monoclinic Cu$_3$HfO$_5$ (C2/m, No. 12)
functional: r²SCAN
maximum atomic magnetic moment μ$_{max}$: 0.54 μ_B
μ$_{0M}$: 0.00 T
absolute spin polarisation at the Fermi level: 0.00 %
energetic preference for ferromagnetism over the lowest-lying alternative ordering: -69 meV per magnetic atom

monoclinic PdGa$_2$O$_3$ (Cm, No. 8)
functional: r²SCAN
remark: the magnetic order is undecided
maximum atomic magnetic moment μ$_{max}$: 0.30 μ_B
μ$_{0M}$: 0.02 T
absolute spin polarisation at the Fermi level: 15 %
energetic preference for ferromagnetism over the lowest-lying alternative ordering: 0.0 meV per magnetic atom

monoclinic Eu$_2$Y$_2$Se$_5$ (C2/c, No. 15)
functional: r²SCAN
maximum atomic magnetic moment μ$_{max}$: 6.83 μ_B
μ$_{0M}$: 0.62 T
absolute spin polarisation at the Fermi level: 96 %
energetic preference for ferromagnetism over the lowest-lying alternative ordering: 5 meV per magnetic atom

NaCuF3 (P-1)
functional: r²SCAN
maximum atomic magnetic moment μ$_{max}$: 0.75 μ_B
μ$_{0M}$: 0.00 T
energetic preference for ferromagnetism over the lowest-lying alternative ordering: -24 meV per magnetic atom

NiPd2Zn (P4/mmm)
functional: r²SCAN
remark: the magnetic order is undecided
maximum atomic magnetic moment μ$_{max}$: 0.91 μ_B
μ$_{0M}$: 0.21 T
absolute spin polarisation at the Fermi level: 59 %
energetic preference for ferromagnetism over the lowest-lying alternative ordering: 2 meV per magnetic atom

monoclinic GeIrF$_8$ (C2/c, No. 15)
functional: r²SCAN
remark: the magnetic order is undecided
maximum atomic magnetic moment μ$_{max}$: 0.44 μ_B
μ$_{0M}$: 0.09 T
energetic preference for ferromagnetism over the lowest-lying alternative ordering: 0.0 meV per magnetic atom

CuIr2O5 (C2/c)
functional: r²SCAN
maximum atomic magnetic moment μ$_{max}$: 0.58 μ_B
μ$_{0M}$: 0.00 T
absolute spin polarisation at the Fermi level: 0.00 %
energetic preference for ferromagnetism over the lowest-lying alternative ordering: -13 meV per magnetic atom

Zr2Cr3Si5 (P4/mnc)
functional: r²SCAN
maximum atomic magnetic moment μ$_{max}$: 1.56 μ_B
μ$_{0M}$: 0.00 T
absolute spin polarisation at the Fermi level: 0.00 %
energetic preference for ferromagnetism over the lowest-lying alternative ordering: -23 meV per magnetic atom

tetragonal CrTeBr (I4$_1$md, No. 109)
functional: r²SCAN+rVV10
maximum atomic magnetic moment μ$_{max}$: 3.18 μ_B
μ$_{0M}$: 0.44 T
energetic preference for ferromagnetism over the lowest-lying alternative ordering: 9 meV per magnetic atom

trigonal CuFeGaRhO$_5$ (P3m1, No. 156)
functional: HSE06+D3
remark: the magnetic order is undecided
maximum atomic magnetic moment μ$_{max}$: 3.68 μ_B
μ$_{0M}$: 0.00 T
energetic preference for ferromagnetism over the lowest-lying alternative ordering: -335 meV per magnetic atom

rhombohedral Mn$_3$Fe (R-3m, No. 166)
functional: r²SCAN
maximum atomic magnetic moment μ$_{max}$: 3.39 μ_B
μ$_{0M}$: 0.00 T
absolute spin polarisation at the Fermi level: 0.00 %
energetic preference for ferromagnetism over the lowest-lying alternative ordering: -107 meV per magnetic atom

trigonal Ti$_6$Ge (P31m, No. 157)
functional: r²SCAN
remark: the magnetic order is undecided
maximum atomic magnetic moment μ$_{max}$: 0.59 μ_B
μ$_{0M}$: 0.06 T
absolute spin polarisation at the Fermi level: 7 %

orthorhombic SnMo$_2$O$_7$ (Cmmm, No. 65)
functional: r²SCAN+rVV10
remark: the magnetic order is undecided
maximum atomic magnetic moment μ$_{max}$: 0.05 μ_B
μ$_{0M}$: 0.02 T
absolute spin polarisation at the Fermi level: 8 %
energetic preference for ferromagnetism over the lowest-lying alternative ordering: 0.0 meV per magnetic atom

CrIr2Ag (P63/mmc)
functional: r²SCAN
maximum atomic magnetic moment μ$_{max}$: 2.13 μ_B
μ$_{0M}$: 0.00 T
absolute spin polarisation at the Fermi level: 0.00 %
energetic preference for ferromagnetism over the lowest-lying alternative ordering: -132 meV per magnetic atom

tetragonal Co$_3$NiSn$_2$ (P4/mmm, No. 123)
functional: r²SCAN
maximum atomic magnetic moment μ$_{max}$: 1.62 μ_B
μ$_{0M}$: 0.64 T
absolute spin polarisation at the Fermi level: 20 %
energetic preference for ferromagnetism over the lowest-lying alternative ordering: 14 meV per magnetic atom

CaCu3MnTc3O12 (R-3)
functional: r²SCAN+U
maximum atomic magnetic moment μ$_{max}$: 2.85 μ_B
μ$_{0M}$: 0.17 T
absolute spin polarisation at the Fermi level: 100 %
energetic preference for ferromagnetism over the lowest-lying alternative ordering: -15.4 meV per magnetic atom

cubic LiMn$_3$ (Fm-3m, No. 225)
functional: r²SCAN
maximum atomic magnetic moment μ$_{max}$: 3.90 μ_B
μ$_{0M}$: 0.80 T
absolute spin polarisation at the Fermi level: 91 %
energetic preference for ferromagnetism over the lowest-lying alternative ordering: -307 meV per magnetic atom

triclinic Bi$_2$CoTe$_5$ (P1, No. 1)
functional: r²SCAN+rVV10
remark: the magnetic order is undecided
maximum atomic magnetic moment μ$_{max}$: 1.00 μ_B
μ$_{0M}$: 0.01 T
absolute spin polarisation at the Fermi level: 51 %
energetic preference for ferromagnetism over the lowest-lying alternative ordering: 0.0 meV per magnetic atom

CrMnAsF (Pmmn)
functional: r²SCAN+rVV10
maximum atomic magnetic moment μ$_{max}$: 4.34 μ_B
μ$_{0M}$: 0.02 T
absolute spin polarisation at the Fermi level: 1 %
energetic preference for ferromagnetism over the lowest-lying alternative ordering: -105 meV per magnetic atom

orthorhombic Ca$_2$RuO$_5$ (Pna2$_1$, No. 33)
functional: r²SCAN
maximum atomic magnetic moment μ$_{max}$: 0.91 μ_B
μ$_{0M}$: 0.00 T
energetic preference for ferromagnetism over the lowest-lying alternative ordering: -8 meV per magnetic atom

orthorhombic LaMnHfO$_5$ (Pbam, No. 55)
functional: r²SCAN+U
maximum atomic magnetic moment μ$_{max}$: 3.34 μ_B
μ$_{0M}$: 0.00 T
energetic preference for ferromagnetism over the lowest-lying alternative ordering: -45 meV per magnetic atom

tetragonal Ni$_2$Ga$_2$O$_5$ (P4/mmm, No. 123)
functional: r²SCAN+U
remark: the magnetic order is undecided
maximum atomic magnetic moment μ$_{max}$: 1.21 μ_B
μ$_{0M}$: 0.00 T
absolute spin polarisation at the Fermi level: 0.00 %
energetic preference for ferromagnetism over the lowest-lying alternative ordering: -1 meV per magnetic atom

orthorhombic Mn$_3$B$_4$ (Immm, No. 71)
functional: r²SCAN
maximum atomic magnetic moment μ$_{max}$: 2.45 μ_B
μ$_{0M}$: 1.44 T
absolute spin polarisation at the Fermi level: 15 %
energetic preference for ferromagnetism over the lowest-lying alternative ordering: 34 meV per magnetic atom
measured: ordered moment 2.92 μB (for Mn, the larger of two Mn sites' saturated moments, by neutron diffraction)

V3Te2Se (Pmmn)
functional: r²SCAN+rVV10
maximum atomic magnetic moment μ$_{max}$: 1.57 μ_B
μ$_{0M}$: 0.00 T
energetic preference for ferromagnetism over the lowest-lying alternative ordering: -83 meV per magnetic atom